DFT results

compound	space group	system	method	remark	volume [Å³ per atom]	experimental value
V2CAs2	#166	+1.5% biaxial strain in the (0001) plane	r2SCAN+D3(BJ)	-	14.8	-
BaCu2SiSe4	#23	+1.6% uniaxial strain along [100]	GGA-PBEsol	-	24.3	-
Sc2Ir4SnGe	#129	-	r2SCAN+rVV10	-	15.7	-
B-tantalum pentoxide	-	-	MACE-MPA-0 (machine-learned potential)	-	12.4	Ta2O5 (Pmmm): volume = 12.73 Å³/atom (diffraction)
LiBa4Bi3O12	Im-3m	+1% uniaxial strain along [111]	r²SCAN	-	15.5	-
Y2Cr3Al	R-3m	-	GGA-PBEsol	-	16.9	-
Ni3Au3Sn2	Pm	-0.8% biaxial strain in the (001) plane	r²SCAN	-	15.7	-
Ca3MoO6	#12	-	PET-OMAD-S (machine-learned potential)	-	12.9	-
Hf3AuN	Pm-3m	-2% biaxial strain in the (110) plane	GGA-PBEsol	-	16.1	-
Co3PtCu	#160	-	EAM (force field)	-	12.1	-
Ta2MoWPt2Al10	#42	at 5 GPa	GGA-PBEsol	-	14.7	-
Fe4Co3Pt2	#44	-	GGA-PBEsol	-	12.0	-
C6H6N2O5	P21/c	at 1 GPa	rVV10	-	9.3	C6H6N2O5 (P21/c) at ambient pressure: volume = 10.14 Å³/atom (150 K, diffraction)
orthorhombic copper germanide	-	+2% uniaxial strain along [100]	r²SCAN	-	12.5	-
NaLuTe2	R-3m	-	PET-OMAD-S+D3(BJ) (machine-learned potential)	-	28.0	-
Pb5Ge2Sn3	#44	-	PET-MAD-S 1.6 (machine-learned potential)	-	35.8	-
RhCo6Pt	P-6m2	-	DFT-LDA	-	11.1	-
full-Heusler TiFe2Si	-	-	HSEsol	-	10.9	-
Zn3In2Se6	#146	+2.25% uniaxial strain along [11-20]	HSE	-	26.3	-
1T-Sc2CCl2	#164	-	DFT-LDA	-	17.0	-
Sc2GeTe	#122	-	r²SCAN	-	32.0	-
Na2La2SbCl5	#139	at 1 GPa	r2SCAN+D3(BJ)	-	32.2	-
Mg4Bi3SbO14	#12	-	r²SCAN	-	12.2	-
Ti2V2CN3	#65	+3.6% uniaxial strain along [001]	r²SCAN	-	9.4	-
VMoS2Se2	#12	-	r2SCAN+rVV10	-	19.0	-
HfTaW2Si4	#47	-	GGA-PBEsol	-	15.1	-
Hf5Ga3	P63/mcm	-0.8% biaxial strain in the (0001) plane	GGA-PBEsol	-	19.0	unstrained Hf5Ga3 (P63/mcm): volume = 19.48 Å³/atom (diffraction)
Ni7Si	#225	-	r²SCAN	doubtful	10.5	-
NbMoAuAl5	#25	-	r²SCAN	-	15.6	-
PdGa2F8	#12	-	r2SCAN+rVV10	-	11.5	-
Ag2CuAl2	#107	-	HSE	-	15.7	-
HfNb3O8	#166	+1% biaxial strain in the (0001) plane	PET-OMAD-S (machine-learned potential)	-	10.3	-